Simulation summary

formula; space group; system; measured; functional; remark; atomic volume [A^3/atom]
B20 FeSi; -; under biaxial strain of -1% in the (111) plane; -; PBE; -; 10.8
rhombohedral SiGe; R3̄m; -2% uniaxial deformation along [112̄0]; -; Tersoff (force field); -; 21.0
rhombohedral CdZnTe₂; R3m; -; -; PW91; -; 33.2
CuAu-ordered Ga₂SbAs; -; -; -; PBE; -; 27.0
hexagonal CdMg₇; P6̄m2; -; -; r2SCAN; -; 22.0
tetragonal Sr₂ZrTiO₆; P4mm; under 4 GPa pressure; -; PET-MAD-S 1.6 (machine-learned potential); -; 12.9
cubic Pt; Fm3̄m; -; volume 15.09 Å³/atom (diffraction); r2SCAN; -; 15.3
tetragonal TiCoCu₂; P4mm; under 6 GPa pressure; -; PBEsol; -; 11.7
tetragonal GeSi₄C₅; I4̄; -; -; PET-MAD-S 1.6 (machine-learned potential); -; 10.7
tetragonal Ba₂TiTaO₆; P4/mmm; under biaxial strain of +1% in the (100) plane; -; PBE; -; 13.7
GeSi3; R3m; at 1 GPa; -; PET-OMAD-S (machine-learned potential); -; 20.4
cubic perovskite BaMoO₃; Pm3̄m; under biaxial strain of +1% in the (110) plane; -; r2SCAN; -; 13.4
AlCu; P4/mmm; +2% biaxial strain in the (110) plane; unstrained AlCu (C2/m): volume 14.03 Å³/atom (diffraction); PET-OMAD-S (machine-learned potential); doubtful: it relaxed to a cell whose proportions differ from the given one's by over 8%; 13.3
tetragonal In₂PAs; P4̄m2; -; -; PET-OMAD-S (machine-learned potential); -; 26.8
cubic Ni₂AlO₄; Fd3̄m; -; -; PBE; -; 9.7
ReMoS6; P4/mmm; at 4 GPa; -; vdW-DF-C09; -; 23.9
gamma′-Ni₃Ga; -; -; -; PBEsol; -; 11.0
orthorhombic Ta₂As₃; Pnma; -; -; PET-OMAD-S (machine-learned potential); -; 17.5
rhombohedral B₅P₃As₂; R3m; under biaxial strain of +1% in the (0001) plane; -; PBEsol; -; 12.6
trigonal AlBN₂; P3̄m1; -; -; r2SCAN+rVV10; -; 12.3
tetragonal BaCu₂Se₂; I4/mmm; -; volume 21.52 Å³/atom (diffraction); WC; -; 21.2
SnTiS2Te2; Pm; -; -; optB88-vdW; -; 27.6
rhombohedral InAlNSb; R3m; under biaxial strain of -1% in the (0001) plane; -; MACE-MPA-0 (machine-learned potential); -; 21.8
rhombohedral Pb₇S₄Se₃; R3̄m; R3̄m ordering, 29% unlike pairs; -; RPBE; -; 29.4